Simulation summary

* PbBPO5 (P3121), biaxial ε∥ = -1.2%, (10-10) plane: r2SCAN unit-cell parameter c 6.797 Å, volumetric mass density 5.828 g/cm3, average nearest-neighbour interatomic distance 1.615 Å, shortest P–X distance (X in the first shell) 1.502 Å, distance from P to its farthest first-shell neighbor 1.580 Å, relative change in the (10-10) interplanar spacing 0.939 % [measured: unstrained PbBPO5 (P3121): a = 6.91, c = 6.871 Å (X-ray diffraction)]
* Cu2AuGaSe4 (I-42m), biaxial ε∥ = -2%, (100) plane: r2SCAN unit-cell parameter c 10.83 Å, volumetric mass density 6.690 g/cm3, average nearest-neighbour interatomic distance 2.404 Å, shortest Au–X distance (X in the first shell) 2.550 Å, distance from Au to its farthest first-shell neighbor 2.550 Å, relative change in the (100) interplanar spacing 3.216 %
* CaK2Se2 (P-3m1), -0.8% biaxial strain in the (10-10) plane: HSE06 unit-cell parameter c 8.077 Å, volumetric mass density 2.899 g/cm3, average nearest-neighbour interatomic distance 3.089 Å, shortest Ca–X distance (X in the first shell) 3.128 Å, distance from Ca to its farthest first-shell neighbor 3.175 Å, relative change in the (10-10) interplanar spacing 0.810 %
* Sc3Ni2Ag (P4/mmm), -2.4% biaxial strain in the (100) plane: r2SCAN unit-cell parameter c 9.782 Å, volumetric mass density 5.974 g/cm3, average nearest-neighbour interatomic distance 2.753 Å, shortest Ag–X distance (X in the first shell) 2.929 Å, distance from Ag to its farthest first-shell neighbor 3.357 Å, relative change in the (100) interplanar spacing 2.599 %